1. CaLaNi$_4$ [P6$_3$mc, No. 186]: r²SCAN net magnetic moment 0.00 μB/atom
2. CaLa$_2$S$_3$F$_2$ [R$\bar{3}$m, No. 166]: r²SCAN net magnetic moment 0.00 μB/atom
3. La(OH)$_2$Br [P2$_1$/m, No. 11]: r²SCAN net magnetic moment 0.00 μB/atom
4. Ba3SrO4 [Pm-3m]: r²SCAN net magnetic moment 0.00 μB/atom
5. Cs2NaBiCl6 [P-3m1]: r2SCAN+rVV10 net magnetic moment 0.00 μB/atom
6. LiTh$_2$Te$_3$ [R$\bar{3}$m, No. 166]: r2SCAN+rVV10 net magnetic moment 0.00 μB/atom
7. Ca$_2$AlNbO$_6$ [P2$_1$/c, No. 14]: r²SCAN net magnetic moment 0.00 μB/atom
8. sulvanite-type Cu3NbTe4 [P-43m]: r2SCANh net magnetic moment 0.00 μB/atom
9. YAl(BO$_3$)$_2$ [R$\bar{3}$, No. 148]: r²SCAN net magnetic moment 0.00 μB/atom
10. CsCuNiSe$_2$ [I$\bar{4}$m2, No. 119]: GGA-PBE net magnetic moment 0.00 μB/atom
11. TiGe$_2$N$_4$ [P$\bar{3}$m1, No. 164]: r2SCAN+rVV10 net magnetic moment 0.00 μB/atom
12. ReIr2 [I4/mmm]: GGA-PBE net magnetic moment 0.00 μB/atom
13. TlOCl [Pmmn]: r2SCAN+rVV10 net magnetic moment 0.00 μB/atom
14. KSrAl$_5$Ge [P4/nmm, No. 129]: r2SCAN+rVV10 net magnetic moment 0.00 μB/atom
15. hcp Cd: r2SCAN+rVV10 net magnetic moment 0.00 μB/atom
16. NbO(AsO$_4$) [C2, No. 5]: r2SCAN+D4 net magnetic moment 0.00 μB/atom
17. GdNiAl4Ge2 [R-3m]: r²SCAN (remark: the magnetic order is undecided) net magnetic moment 0.00 μB/atom; vs experiment: saturation moment per atom = 0.8413 μB (polycrystal, in a saturating field, 3 K, VSM magnetisation at 80 kOe)
18. LaPtTl [P$\bar{6}$2m, No. 189]: r²SCAN net magnetic moment 0.00 μB/atom
19. DyRu3B2 [#191]: r²SCAN (remark: 4f moments left out) net magnetic moment 0.00 μB/atom
20. La$_3$GaO$_6$ [R$\bar{3}$, No. 148]: HSE net magnetic moment 0.00 μB/atom
21. LaAcAl$_6$ [P$\bar{6}$m2, No. 187]: r²SCAN net magnetic moment 0.00 μB/atom
22. Ir$_3$Te$_6$Se$_2$ [R$\bar{3}$, No. 148]: r²SCAN net magnetic moment 0.05 μB/atom
23. Pd$_2$Ag$_3$Au$_4$ [C2/m, No. 12]: r2SCAN+rVV10 net magnetic moment 0.00 μB/atom
24. K4SiO4 [C2/c]: r²SCAN net magnetic moment 0.00 μB/atom